First-principles data

formula & symmetry & case & functional & calculated band gap [eV] & experimental value \\
\hline
CuIr & P4/mmm & - & RPBE & 0.00 & - \\
TiAg2Al & P4mm, tetragonal & constrained to the TiCu2Al lattice & PBEsol & 0.00 & - \\
B1 hafnium(III) nitride & - & at 3 gigapascals & r2SCAN & 0.00 & HfN (Fm-3m) at ambient pressure: band gap = 0 eV (a metal, no gap) \\
AlBN2 & P-4m2, tetragonal & (001) plane strained biaxially by +4.5% & WC & 2.68 & - \\
ordered AlAs0.25P0.75 & P-43m, cubic & - & B3LYP & 2.76 & - \\
Ba2MgWS6 & Fm-3m, cubic & - & TPSS & 0.00 & - \\
InGaN2 & P3m1 & -2% biaxial strain in the (0001) plane & HSE06@PBE & 1.37 & In0.5Ga0.5N (alloy, wurtzite, P63mc): band gap = 1.75 eV (film, 295 K, optical absorption) \\
AlBAs2 & P-4m2, tetragonal & at 6 gigapascals & r2SCAN & 0.83 & - \\
AgI & Fm-3m & - & GW (G₀W₀@PBE) & 1.54 & AgI (phase not stated): band gap = 2.8 eV (298 K) \\
Nowotny–Juza lithium zinc phosphide & - & - & GW (G₀W₀@PBE) & 1.88 & band gap = 2.04 eV (direct) \\
platinous sulfide (PtS) & P42/mmc, tetragonal & (001) plane strained biaxially by -1.5% & HSE06@PBE & 1.45 & unstrained PtS (P42/mmc): optical gap = 0.8 eV (298 K) \\
rhombohedral lanthanum aluminium oxide & - & - & r2SCAN & 4.57 & band gap = 5.6 eV (perovskite) \\